DFT results

* hexagonal gadolinium oxysulfide: r²SCAN mean atomic volume 17 Å^3/atom [experiment: volume = 17.15 Å³/atom (293 K, diffraction)]
* calcium metagermanate (112̄0) in R3̄, No. 148, 5.2 Å thick layer: PBEsol theoretical smallest direct gap 3.167 eV